Li5ReO6 (C2/m): theory against experiment

Volume. Calculations give 8.42 Å³/atom with r²SCAN+rVV10, 8.54 Å³/atom with r²SCAN, 8.48 Å³/atom with r²SCANh, 8.554 Å³/atom with GGA-PBEsol, 8.86 Å³/atom with GGA-PBE and 9.023 Å³/atom with SevenNet-0 (machine-learned potential). Measurements give 8.70 Å³/atom (diffraction).